Calculated properties

Task: estimate the DD-r2SCANH with spin-orbit coupling result for In₃GaP₄ [I-42m].
Answer: computed E_gap 1.78 eV
Measurements on In0.75Ga0.25P (P63mc) find a band gap of 1.6 eV (nanostructure, 10 K, photoluminescence assigned to band-to-band emission).

Q: What does HSE give for CuIn₄AlSe₈ [P-42m]?
A: The computed E_gap is 1.31 eV.

Q: What does r2SCAN0 give for CdAl₄O₇ [C2/c]?
A: The computed E_gap is 6.15 eV.

Q: What does r²SCAN give for HfZrN₂ [P6₃/mmc]?
A: The computed E_gap is 0.00 eV.

Task: estimate the HSE result for lanthanum gallium garnet [Ia-3d].
Answer: computed E_gap 4.77 eV

Task: estimate the r²SCAN result for YThCo4B4 [P4/mmm].
Answer: computed E_gap 0.00 eV

Q: What does HSE give for Mg₂CdS₃ [P-3m1]?
A: The computed E_gap is 2.75 eV.

Q: What does HSE give for Mg₅SeS₄ [R-3m]?
A: The computed E_gap is 2.94 eV.

Q: What does HSE give for In₈SbAs₇ [F-43m] (remark: without spin-orbit coupling)?
A: The computed E_gap is 0.16 eV.

Task: estimate the HSE result for CaTiTeO₆ [P312].
Answer: computed E_gap 4.29 eV

Q: What does r2SCANh give for Cu₂ZnSiTeSe₃ [Cm]?
A: The computed E_gap is 1.32 eV.

Task: estimate the r²SCAN result for SrCdGa4O8 [Imm2].
Answer: computed E_gap 2.89 eV